Within DFT-PBEsol, rhombohedral F2H2InLi (R3m) (at 8 GPa) is found to have a length of lattice vector a of 3.793 Å, a lattice constant c of 13.95 Å, a theoretical density of 4.638 g cm⁻³, a nearest-neighbor distance averaged over all atoms of 1.849 Å and an average nearest-neighbor distance at the 8-coordinate In site of 2.152 Å.

Within DFT-PBEsol, AsAl2BN4 (Cm) (at 6 GPa) is found to have a length of lattice vector a of 10.77 Å, a unit cell dimension b of 2.816 Å, a lattice constant c of 4.851 Å, a theoretical density of 4.433 g cm⁻³, a nearest-neighbor distance averaged over all atoms of 1.749 Å and a d_min(Al–first shell) of 1.843 Å.

HfTaNbZrO8 (Cmm2) (+1% uniaxial strain along [100]) was studied in DFT-r2SCAN, where its length of lattice vector a equals 6.925 Å, its unit cell dimension b equals 6.879 Å, its lattice constant c equals 6.233 Å, its theoretical density equals 7.511 g cm⁻³, its nearest-neighbor distance averaged over all atoms equals 2.036 Å and its d_min(Ta–first shell) equals 2.011 Å.

In the lab, YCd3 (Fm-3m) at ambient pressure shows a = 7.412 Å (diffraction). Within DFT-r2SCAN, YCd3 (Fm-3m) (at 2 GPa) is found to have a length of lattice vector a of 7.064 Å, a theoretical density of 8.031 g cm⁻³, a nearest-neighbor distance averaged over all atoms of 3.059 Å, a d_min(Y–first shell) of 3.059 Å, a maximum distance from Y to its first-shell neighbors of 3.059 Å and a ΔV/V of -2.783 %.